Computed values

compound	space group	case	functional	result	expt.
paraelectric SnPS₃	-	(001) biaxial strain, ε∥ = +1.5%, ε⊥ = 0	PBE0@PBE	computed band gap 3.27 eV	-
Cu₂O (copper oxide)	Pn3̄m	-	GW (G0W0@PBEsol)	computed min. direct gap 1.157 eV	band gap = 2.0 eV (0 K)
BaSrTi2O6	Fm-3m	-0.5% uniaxial strain along [110]	DFT (r2SCAN)	cell volume per atom 12.4 A^3/atom	-
Cu2MnGaSe4	I-4	-0.5% uniaxial strain along [001]	DFT-PBEsol	a 5.534 angstrom; lattice constant c 11.13 angstrom; density 5.529 g cm⁻³; ⟨dNN⟩ 2.388 angstrom; shortest bond length from Ga to its first coordination sphere 2.428 angstrom; d_max from Ga to its first coordination shell 2.428 angstrom	-
LiNi₃Cu₃Ge (lithium nickel copper germanide)	Amm2	-	MACE-MPA-0 (machine-learned potential)	G_VRH 42.40 GPa; Young's modulus (Voigt–Reuss–Hill average) 114.4 GPa; Poisson's ratio (Voigt–Reuss–Hill average) 0.349; aggregate compressional wave velocity VP 4.804 km/s; speed of sound (shear waves, polycrystal) 2.314 km/s; Debye temperature from elastic constants 341.2 K	-
Ga₂AlN₃ (gallium aluminum nitride)	I4̄m2	-	WC	computed band gap 2.39 eV	Ga2AlN3 (alloy, P63mc): band gap = 4.09 eV (film, photoluminescence peak)
ZrSn₃S₈ (zirconium tin sulfide)	Pm	-	rev-vdW-DF2	mean bond length between the Zr site and its 6 nearest neighbours 2.582 angstrom	-
In₂GaSe₃ (indium gallium selenide)	-	2D sheet, -0.5% uniaxial strain along the shortest lattice vector	HSE06@PBE	computed min. direct gap 2.579 eV	-